Computed values

In6Te3Se2S (space group Cm) by SevenNet-l3i5+D3(BJ) (machine-learned potential) → average volume per atom 29.1 Å^3/atom
SnSi5 (space group Fmm2) by DFT (PBEsol) → a 3.958 Å, lattice parameter b 9.553 Å, lattice constant c 29.72 Å
YScSi2O7 (space group C2/m), neutral silicon self-interstitial (Si_i), 44-atom supercell, referenced to the pure elements by DFT (PBEsol) → E_form 4.39 eV
ZrSiC2 (space group P63mc) by GLLB-SC → theoretical energy band gap 1.88 eV
ZnInAlO4 (space group R3m) by DFT (r2SCAN) → theoretical maximum gap around the Fermi energy 2.413 eV, theoretical highest occupied to lowest unoccupied eigenvalue gap 2.413 eV
ZrNi2 (space group Fd-3m), Pt substituting for Ni, 1 in 16 by PET-OMat-S (machine-learned potential) → energy of substitution -0.97 eV
ilmenite-type CoTiO3 by PBEsol+U → net spin moment 0.60 μB/atom
Zn2STe (space group P3m1), (11-20) face, film thickness 6.1 Å by PBEsol+D3(BJ) → theoretical minimum vertical band gap 2.214 eV
Li3Pb (space group Fm-3m), silver incorporated on the lead sublattice (Ag_Pb), site fraction 1/8 by DFT (PBE) → DOS near EF (about ±0.4 eV) 0.297 states/eV per atom
orthorhombic MnP (space group Pnma), (100) face, film thickness 10.4 Å by DFT (PBE) → surface energy σ 2.42 J/m²
Sn2Pt2S7Se (space group Cm), two-dimensional structure, thickness 1 layer by r2SCAN+D3(BJ) (remark: doubtful) → ionization energy 6.61 eV
ilmenite-type ZnSnO3 (space group R-3), (0001) surface, 9.5 Å film by WC → theoretical energy band gap 1.94 eV [lab value: bulk ZnSnO3 (R-3): band gap = 3.7 eV (powder, optical absorption)]
BiSbSeTe2, neutral antimony vacancy (V_Sb) (next to 2 Se and 4 Te) in a sheet, cell size N_atoms = 20 by DFT (PBE) (remark: doubtful) → WF 5.10 eV
rutile-type ZrO2, hafnium incorporated on the zirconium sublattice (Hf_Zr), site fraction 1/8 by DFT (PBEsol) → a 4.848 Å, lattice constant c 3.237 Å, average distance from the impurity site to the 6 nearest atoms 2.086 Å, relative change in mean atomic volume -0.243 %
HfZr2N3 (space group Immm), (001) face, film thickness 4.8 Å by DFT (PBEsol) → WF 3.19 eV
NiSi2 (space group Fm-3m), (111) face, film thickness 15.6 Å by DFT (LDA) → WF 4.77 eV [lab value: NiSi2 (Fm-3m): work function = 5.03 eV]